DFT results

Ta2NbV3Ge4 [Amm2]
functional: PBEsol
volume: 15 Å³/atom

AsSe [Fm3̄m]
functional: optB88-vdW
volume: 22 Å³/atom
experiment: AsSe (P21/c): volume = 26.68 Å³/atom (diffraction)

ZrFeNi₄ [F4̄3m]
functional: EAM (force field)
volume: 12 Å³/atom

SnGe₂N₄ [Fd3̄m]
functional: r2SCAN
volume: 11 Å³/atom

L12 Fe₃Ga
functional: PET-OMat-S (machine-learned potential)
volume: 12 Å³/atom
experiment: volume = 12.45 Å³/atom (diffraction)

Mg₃La₃Pd₂In [P6̄2m]
functional: PBEsol
volume: 24 Å³/atom

HfNb₂B₄ [Immm]
functional: PET-OMAD-S (machine-learned potential)
volume: 11 Å³/atom

GaAlIn₃BP₆ [Cm]
functional: r2SCAN
volume: 21 Å³/atom

Y₃Cu₂ [Cmmm]
functional: PBEsol
volume: 23 Å³/atom

RhSbSe₄ [C2/m]
functional: PET-MAD-S 1.6+D3(BJ) (machine-learned potential)
volume: 23 Å³/atom

Zr5S2 [C2/c]
functional: PBEsol
volume: 19 Å³/atom

Pb3SSe2 [P21/m]
functional: HSE06
volume: 28 Å³/atom

Cs₂PbF₆ [P3̄m1]
functional: HSE06
volume: 21 Å³/atom

Cs₃GaF₆ [R3̄]
functional: r2SCAN
volume: 21 Å³/atom
experiment: Cs3GaF6 (Fm-3m): volume = 21.08 Å³/atom (diffraction)

Mo₅Ag [C2/m]
functional: r²SCAN+SOC
volume: 16 Å³/atom

Sn₃Ge₄C [R3m]
functional: r2SCAN
volume: 24 Å³/atom

Sn₂Ge₃Te₅ [Cm]
functional: PBEsol
volume: 28 Å³/atom

Fe₂CoNi₃ [Cmmm]
functional: PBEsol
volume: 11 Å³/atom

MgB₂C₂ [Pnnm]
functional: HSE06
volume: 9 Å³/atom

eta-AuSn₄ [Ccce]
functional: PBEsol
volume: 25 Å³/atom
experiment: AuSn4 (Aea2): volume = 24.84 Å³/atom (diffraction)

Zr6CO2 [P-31m]
functional: PBEsol
volume: 16 Å³/atom

NbV2Mo [P4/mmm]
functional: PET-OMAD-S (machine-learned potential)
volume: 15 Å³/atom

AlGaSe₂ [Cm]
functional: PET-OMat-S+D3(BJ) (machine-learned potential)
volume: 25 Å³/atom

IrCoNi2Al4 [I4mm]
functional: PBEsol
volume: 12 Å³/atom